First-principles data

| formula | symmetry | system | theory | remark | result | measured |
|---|---|---|---|---|---|---|
| Zn4Ga2MgAl | C2/m | 2 + 2 superlattice | DFT-r2SCAN | - | E_f 0.04 eV atom⁻¹ | - |
| Ca2 Ge1 Pd4 Si2 Sn1 | P4mm | (1+1) SL | MACE-MPA-0 (machine-learned potential) | - | E_f -0.74 eV atom⁻¹ | - |
| N2 Ta1 Y1 | P6_3/mmc | - | DFT-r2SCAN | - | density of states within about 0.4 eV of the Fermi energy 0.037 states/eV per atom | - |
| Ga1 In1 K2 S4 | P1 | (2+2) SL | DFT-PBEsol | - | E_f -0.94 eV atom⁻¹ | - |
| Bi2 Po2 S1 | - | nanosheet | rev-vdW-DF2 | - | computed E_g (direct) 0.714 eV | - |
| H1 Nb1 S2 | - | nanosheet, two monolayers stacked with a 180° twist, sulfur above niobium | HSE06+D3 | - | electron affinity χ 4.10 eV | - |
| Al1 As1 H1 Rb1 | R3m | - | TASK | doubtful | hole effective mass (harmonic mean over directions) 0.441 mₑ | - |
| FeCo3Ga2 | Cmmm | - | SCAN+rVV10 | - | net spin moment 1.00 Bohr magnetons per atom | - |
| Pb3 S2 Sn1 Te2 | Cm | - | DFT-r2SCAN | - | V/N 30.4 A^3/atom | - |
| Al1 Au2 Ba1 Ga1 | Pmm2 | (1+1) SL | DFT-r2SCAN | - | E_f -0.64 eV atom⁻¹ | - |
| B1 N1 Nb4 P2 | P-3m1 | (1+1) SL | DFT-PBEsol | - | V/N 13.4 A^3/atom | - |
| Au1 Ce1 Si1 | P6_3mc | - | r2SCAN+SOC | - | net spin moment 0.33 Bohr magnetons per atom | - |
| Hf2 Nb4 Sc1 Zr1 | Cmm2 | (2+2) SL | DFT-r2SCAN | - | average distance from Sc to its 14 nearest neighbors 3.273 Å | - |
| Al2 Mg1 S2 Se2 | C2 | (1+1) SL | DFT-PBEsol | - | V/N 23.3 A^3/atom | - |
| Al1 Re2 V2 W1 | Imm2 | (1+1) SL | DFT-r2SCAN | - | mass per unit volume 12.85 g/cm3; average nearest-neighbour interatomic distance 2.617 Å; unit-cell parameter a 4.905 Å; b 5.117 Å; c 7.058 Å; average distance from Re to its 6 nearest neighbors 2.520 Å | - |
| Mg2 S1 Se3 Zn2 | P-42_1m | (2+2) SL | DFT-PBEsol | - | V/N 23.3 A^3/atom | - |
| hexagonal hafnium diboride | - | - | PET-OMat-S (machine-learned potential) | - | modulus of rigidity (Hill average) 237.2 GPa; VRH-averaged elastic modulus E 534.6 GPa; single-crystal elastic constant C11 573.0 GPa; single-crystal elastic constant C12 30.88 GPa; single-crystal elastic constant C13 128.3 GPa; single-crystal elastic constant C33 430.9 GPa | shear modulus = 228 GPa, Young's modulus = 500 GPa (polycrystal) |
| Cu1 Dy1 O1 Te1 | P4/nmm | - | DFT-HSE06 | - | net spin moment 1.25 Bohr magnetons per atom | - |
| Cd1 Hg1 Se2 Te4 Zn4 | C222 | (2+2) SL | DFT-HSE06 | - | V/N 26.0 A^3/atom | - |
| indium(I) sulfide | R-3m | - | DFT-r2SCAN | - | unit-cell parameter a 3.934 Å; c 33.87 Å; mass per unit volume 5.744 g/cm3; average nearest-neighbour interatomic distance 2.815 Å; average distance from S to its 6 nearest neighbors 2.843 Å | In2S (phase not stated): density = 5.87 g/cm³ |
| In2 S1 Se1 | P4/mmm | (1+1) SL | DFT-HSE06 | - | density of states within about 0.4 eV of the Fermi energy 0.379 states/eV per atom | - |
| MoWPt2Pd2 | Pmm2 | 2 + 2 superlattice | EAM (force field) | - | V/N 15.8 A^3/atom | - |
| K1 O3 Ti1 | C2/m | - | MACE-MPA-0 (machine-learned potential) | - | highest phonon frequency at q = 0 for the cell used in the calculation 902.2 cm⁻¹ | - |
| In2 Ni1 | I4/mcm | - | DFT (LDA) | doubtful: it includes the strain energy of another functional's geometry | E_f -0.16 eV atom⁻¹ | - |